Calculated properties

Ca4Si5Ge3 in R3m by PBEsol => atomic volume 22.6 Å³ per atom
orthorhombic LiGaS2 by MACE-MPA-0 (machine-learned potential) => atomic volume 20.7 Å³ per atom [expt.: volume 20.01 Å³/atom (diffraction)]